formula, space group, system, functional, remark, result, experiment
Li₂TlGaTe₄, I4̄, -, optB88-vdW, doubtful: it includes the strain energy of another functional's geometry, energy of formation -0.54 eV per atom, -
TaW₄, I4/m, -, MACE-MPA-0 (machine-learned potential), -, lowest optical phonon at the zone centre (negative if imaginary) 144.2 cm⁻¹, -
NaLi2ScP2, P-3m1, -, r2SCAN, -, highest zone-centre vibration of the computed cell 494.2 cm⁻¹, -
B₂NP, P3m1, "biaxially strained by +3% in the (101̄0) plane, cell otherwise fixed", N12, -, lowest optical phonon at the zone centre (negative if imaginary) 290.5 cm⁻¹, -
Au₃Ag₂, C2/m, under biaxial strain of +2.4% in the (001) plane, EAM (force field), without LO-TO splitting, top optical phonon 153 cm⁻¹, -
Ga₂AlB₃N₂Sb₄, Cm, in the Ga₂AlB₃N₂As₄ lattice, EV93, -, density of states within about 0.4 eV of the Fermi level 0.314 states/eV per atom, -
rutile germania, -, "[001], [100] shear strain component = +5.4%", HSE06, -, calculated band gap 3.80 eV, "unstrained GeO2 (rutile, P42/mnm): band gap = 4.68 eV (10 K, optical absorption)"
La3YLu2Sb3Bi3, Cm, -, r2SCAN, -, mean distance from Y to its 6 nearest neighbours 3.150 Å; mean distance from Lu to its 6 nearest neighbours 3.117 Å, -